First-principles data

At the PBE0 level, lutetium borate (LuBO3) (R-3c) shows a low-frequency dielectric constant of 8.
According to r2SCAN meta-GGA, orthorhombic magnesium silicon nitride has a low-frequency dielectric constant of 8. As measured, MgSiN2 (Pna21) has a static permittivity of 9.5 (powder).
According to r2SCAN meta-GGA, O11V2W2 (P-1) has a low-frequency dielectric constant of 53.
At the r2SCAN, with HSE06's ε∞ level, TlGdTi2O6 (Cmc21) shows a low-frequency dielectric constant of 27.
At the r2SCAN+rVV10 level, InSi2P (P21) shows a low-frequency dielectric constant of 14.
According to r2SCAN meta-GGA, KO8Re2Tl (P1) has a low-frequency dielectric constant of 9.
According to r2SCAN+D4, Hf3TeSe5 (P31m) has a low-frequency dielectric constant of 32.
According to r2SCAN meta-GGA, O10Po2Ti3 (P1) has a low-frequency dielectric constant of 62.